Simulation summary

| crystal | space group | measured | theory | remark | result |
|---|---|---|---|---|---|
| Mn3Pd5 | Cmmm, no. 65 | ordered moment 3.4 μB (orthorhombic, powder, for Mn, other of two inequivalent Mn sites, neutron diffraction) | DFT (r2SCAN) | - | highest magnetic moment on any atom 4.17 μ_B; volume magnetization μ_0M 0.42 T; absolute value of the spin polarization at E_F 4 %; E(lowest non-FM order) − E(FM) -82 meV per magnetic atom |
| Ag16Hg7Ge8NbS32 | P1, no. 1 | - | DFT (r2SCAN) | the magnetic order is undecided | highest magnetic moment on any atom 0.59 μ_B; volume magnetization μ_0M 0.01 T; E(lowest non-FM order) − E(FM) 0.0 meV per magnetic atom |
| Ba12Ru3WO28 | P-1, no. 2 | - | DFT (r2SCAN) | the magnetic order is undecided | highest magnetic moment on any atom 0.84 μ_B; volume magnetization μ_0M 0.03 T; E(lowest non-FM order) − E(FM) 0.0 meV per magnetic atom |
| La3WSi6O18 | P3, no. 143 | - | DFT (r2SCAN) | the magnetic order is undecided | highest magnetic moment on any atom 1.44 μ_B; volume magnetization μ_0M 0.09 T; E(lowest non-FM order) − E(FM) 0.0 meV per magnetic atom |
| Bi8Ga16MoS31 | P1, no. 1 | - | r²SCANh | the magnetic order is undecided | highest magnetic moment on any atom 2.67 μ_B; volume magnetization μ_0M 0.03 T |
| Rb24La7MoSb16O48 | P-3m1, no. 164 | - | DFT (r2SCAN) | the magnetic order is undecided | highest magnetic moment on any atom 1.77 μ_B; volume magnetization μ_0M 0.02 T |
| double perovskite Mn2FeReO6 | - | ordered moment 4.86 μB (for Fe, 1.5 K, neutron powder diffraction), saturation moment per atom 0.5 μB (magnetisation) | r²SCAN+U | - | highest magnetic moment on any atom 4.14 μ_B; volume magnetization μ_0M 0.00 T; E(lowest non-FM order) − E(FM) -43 meV per magnetic atom |
| FeRh5Ga4 | P4/mmm, no. 123 | - | DFT (r2SCAN) | - | highest magnetic moment on any atom 3.40 μ_B; volume magnetization μ_0M 0.00 T; absolute value of the spin polarization at E_F 0.00 %; E(lowest non-FM order) − E(FM) -6 meV per magnetic atom |
| AgGe2Si21O48 | P1, no. 1 | - | DFT (r2SCAN) | the magnetic order is undecided | highest magnetic moment on any atom 0.80 μ_B; volume magnetization μ_0M 0.04 T; E(lowest non-FM order) − E(FM) 0.0 meV per magnetic atom |
| Ba24FeMo7O48 | P1, no. 1 | - | DFT (r2SCAN) | the magnetic order is undecided | highest magnetic moment on any atom 2.29 μ_B; volume magnetization μ_0M 0.04 T; E(lowest non-FM order) − E(FM) 0.0 meV per magnetic atom |
| CrBe8Sn4Si3P16 | I-4, no. 82 | - | DFT (r2SCAN) | the magnetic order is undecided | highest magnetic moment on any atom 2.15 μ_B; volume magnetization μ_0M 0.04 T |
| Ag24MnP24S23 | P1, no. 1 | - | DFT (r2SCAN) | the magnetic order is undecided | highest magnetic moment on any atom 4.10 μ_B; volume magnetization μ_0M 0.04 T; E(lowest non-FM order) − E(FM) 0.0 meV per magnetic atom |
| thulium manganite | Pnma, no. 62 | ordered moment 3.75 μB (orthorhombic perovskite, for Mn, 2 K, neutron powder diffraction) | r²SCAN+U | 4f moments left out | highest magnetic moment on any atom 3.34 μ_B; volume magnetization μ_0M 0.85 T; E(lowest non-FM order) − E(FM) 4 meV per magnetic atom |
| Fe5Pt6Al | Cmmm, no. 65 | - | DFT (r2SCAN) | - | highest magnetic moment on any atom 3.32 μ_B; volume magnetization μ_0M 1.24 T; absolute value of the spin polarization at E_F 51 %; E(lowest non-FM order) − E(FM) 23 meV per magnetic atom |
| Y6In3O | Cmc2_1, no. 36 | - | DFT (r2SCAN) | - | highest magnetic moment on any atom 0.19 μ_B; volume magnetization μ_0M 0.00 T; absolute value of the spin polarization at E_F 0.00 %; E(lowest non-FM order) − E(FM) -5 meV per magnetic atom |
| 5H-BaVO3 | - | - | DFT (r2SCAN) | - | highest magnetic moment on any atom 1.12 μ_B; volume magnetization μ_0M 0.00 T; E(lowest non-FM order) − E(FM) -5 meV per magnetic atom |
| hexagonal antiperovskite NaBa3N | - | - | r²SCAN+rVV10 | the magnetic order is undecided | highest magnetic moment on any atom 0.05 μ_B; volume magnetization μ_0M 0.03 T; absolute value of the spin polarization at E_F 16 % |
| CeNiSi2 | Cmcm | - | r²SCAN+rVV10 | - | highest magnetic moment on any atom 0.65 μ_B; volume magnetization μ_0M 0.00 T; absolute value of the spin polarization at E_F 0.00 %; E(lowest non-FM order) − E(FM) -11 meV per magnetic atom |
| lithium cuprate | Immm, no. 71 | ordered moment 0.96 μB (orthorhombic Immm, for Cu, powder neutron diffraction), saturation moment per atom 0.198 μB (single crystal, in a saturating field, 1.45 K, pulsed-field magnetization to 60 T) | r²SCAN+U | - | highest magnetic moment on any atom 0.66 μ_B; volume magnetization μ_0M 0.00 T; E(lowest non-FM order) − E(FM) -3 meV per magnetic atom |
| mullite-type YMn2O5 | - | YMn2O5 (phase not stated): ordered moment 3.25 μB (for Mn, 4.2 K, Mn3+ site, helical order, neutron diffraction) | DFT (r2SCAN) | - | highest magnetic moment on any atom 3.15 μ_B; volume magnetization μ_0M 0.00 T; E(lowest non-FM order) − E(FM) -31 meV per magnetic atom |
| vanadium(III) bromide | P-1, no. 2 | - | r²SCAN+U+rVV10 | the magnetic order is undecided | highest magnetic moment on any atom 1.86 μ_B; volume magnetization μ_0M 0.21 T; E(lowest non-FM order) − E(FM) 0.0 meV per magnetic atom |
| Sn8Ge15VO48 | P1, no. 1 | - | DFT (r2SCAN) | the magnetic order is undecided | highest magnetic moment on any atom 0.69 μ_B; volume magnetization μ_0M 0.01 T; E(lowest non-FM order) − E(FM) 0.0 meV per magnetic atom |
| KV2Te3 | P2_1/m, no. 11 | - | r²SCAN+rVV10 | - | highest magnetic moment on any atom 2.40 μ_B; volume magnetization μ_0M 0.00 T |
| FeNi | I4_1/amd, no. 141 | FeNi (alloy, Fm-3m): ordered moment 2.6 μB (for Fe, neutron diffuse scattering); FeNi (fcc, Fm-3m): saturation magnetisation 1.6 T | DFT (r2SCAN) | - | highest magnetic moment on any atom 3.02 μ_B; volume magnetization μ_0M 1.90 T; absolute value of the spin polarization at E_F 69 %; E(lowest non-FM order) − E(FM) 108 meV per magnetic atom |